| Formula | Symmetry | System | Theory | Volume per atom [Å3/atom] | observed |
|---|---|---|---|---|---|
| rhombohedral Ag2 Nb1 O6 Ta1 | R-3 | +1% uniaxial strain along [0001] | PET-MAD-S 1.6 (machine-learned potential) | 12.1 | - |
| tetragonal Ba3 Hf1 O9 Ti2 | P4mm | -2% uniaxial strain along [001] | DFT-PBE | 13.6 | - |
| hexagonal Al2 Ge1 O6 Si1 | P-6m2 | at 3 GPa | PET-OMat-S (machine-learned potential) | 10.7 | - |
| rhombohedral C2 N3 Zr5 | R-3m | - | DFT-r2SCAN | 12.5 | - |
| tetragonal Ba4 Hf1 O12 Ti2 Zr1 | I4/mmm | +1% biaxial strain in the (001) plane | DFT-PBEsol | 13.8 | - |
| trigonal Cd3 Se2 Te2 Zn1 | P3m1 | -3% uniaxial strain along [0001] | Stillinger-Weber (force field) | 28.8 | - |
| orthorhombic Hf1 Mo2 N4 Zr1 | Pmm2 | - | DFT-r2SCAN | 10.9 | - |
| orthorhombic Al1 Ga1 In6 Se8 | Amm2 | - | DFT-r2SCAN | 28.3 | - |
| cubic Al1 Mo1 Ni2 | Fm-3m | - | WC | 12.6 | - |
| hexagonal ordered Ge1.5Si1.5N4 | P-6 | - | DFT-r2SCAN | 11.3 | - |
| RuNb4VN6 | P3m1 | - | DFT-PBEsol | 10.0 | - |
| monoclinic Al1 Ga1 O6 Sc2 | Cm | - | MACE-MPA-0 (machine-learned potential) | 11.3 | - |
| orthorhombic Al3 As2 P1 | Cmc21 | - | PET-OMat-S (machine-learned potential) | 22.6 | - |
| cubic ReO3 | - | at 15 GPa | DFT-PBEsol | 12.7 | ReO3 (Pm-3m) at ambient pressure: volume = 13.02 Å³/atom (diffraction) |
| orthorhombic As4 Fe4 K1 Na1 | Cmmm | spins alternating (001) planes | DFT-PBE | 19.2 | - |
| hexagonal Ga1 Mg1 Y1 | P-62m | - | SevenNet-0 (machine-learned potential) | 22.8 | volume = 22.47 Å³/atom (293 K, diffraction) |
| tetragonal Pd1 W6 Zn1 | P4/mmm | -1.6% uniaxial strain along [110] | PET-OMAD-S (machine-learned potential) | 15.1 | - |
| rhombohedral C2 N3 Nb4 Zr1 | R-3m | - | PET-MAD-S 1.6 (machine-learned potential) | 11.4 | - |
| InGa5Al2Se8 | P3m1 | +3% biaxial strain in the (0001) plane | SevenNet-l3i5+D3(BJ) (machine-learned potential) | 26.3 | - |
| Gd3ZnGe2 | Pnma | - | PBE+U | 24.2 | - |
| tetragonal Ba2 O6 Sn1 Ti1 | P4/mmm | +2.4% uniaxial strain along [001] | DFT-r2SCAN | 13.6 | - |
| tetragonal Ba2 O6 Pb1 Sn1 | P4/mmm | - | MACE-MPA-0 (machine-learned potential) | 15.6 | - |
| Li2NbBiO6 | R3 | R3 order with 23% unlike pairs | DFT-PBEsol | 11.8 | - |
| InGa2Al2P5 | R3m | +1.5% biaxial strain in the (11-20) plane | PET-MAD-S 1.6 (machine-learned potential) | 21.9 | - |